Calculated properties

## CaHfBr6 (P-31m, #162)
PBE0 results
volume: 43.7 Å³/atom

## Pb2La4I3 (P-3m1, #164)
rev-vdW-DF2 results
volume: 37.9 Å³/atom

## K2AuP (Cmcm, #63)
r2SCAN results
volume: 28.0 Å³/atom
observed: volume = 27.90 Å³/atom (diffraction)

## Pr2CF2 (P-3m1)
rev-vdW-DF2 results
volume: 17.3 Å³/atom

## Sc2AlB2 (Cmmm)
r2SCAN results
volume: 13.5 Å³/atom

## KMgP (P4/nmm, #129)
r2SCAN results
volume: 24.8 Å³/atom

## Sb3SiSe6 (R3, #146)
r2SCAN results
volume: 32.5 Å³/atom

## Sc2Rh3Ge5 (Cmc21, #36)
r2SCAN results
volume: 16.4 Å³/atom

## Sr3Al2P4 (C2/c, #15)
r2SCAN results
volume: 24.9 Å³/atom

## Sc2Ni3B6 (Cmmm)
r2SCAN results
volume: 9.6 Å³/atom

## La5Pb3As (P63/mcm, #193)
r2SCAN results
volume: 33.4 Å³/atom

## Y2ZnO2 (I4/mmm, #139)
r2SCAN results
volume: 18.1 Å³/atom

## Ti4CrGe3 (I4/mcm, #140)
r2SCAN results
volume: 15.4 Å³/atom

## Na2CrF4 (P21/c, #14)
r2SCAN+U results
volume: 12.6 Å³/atom
observed: volume = 12.92 Å³/atom (diffraction)

## Li2HgSiO4 (I-42m, #121)
r2SCAN results
volume: 11.1 Å³/atom

## 8H hexagonal perovskite Ba2CrTaO6
r2SCAN+U results
volume: 13.5 Å³/atom

## AgCuHgGeTe4 (I-4, #82)
HSE06 results
volume: 30.5 Å³/atom

## scheelite-type KReO4
r2SCAN results
volume: 16.9 Å³/atom
observed: volume = 16.92 Å³/atom (diffraction)

## TlGa(SO4)2 (P321, #150)
r2SCAN+U results
volume: 14.5 Å³/atom

## CaMg4Sn2 (P42/mnm, #136)
r2SCAN results
volume: 25.3 Å³/atom

## Ba2Al2Br (P63/mmc, #194)
r2SCAN+rVV10 results
volume: 33.9 Å³/atom

## Li2HgGeO4 (I-42m, #121)
r2SCAN+rVV10 results
volume: 11.6 Å³/atom

## CaPaF6 (Fm-3m)
r2SCAN results
volume: 22.1 Å³/atom

## TaTe5 (Cmcm, #63)
optB86b-vdW results
volume: 30.7 Å³/atom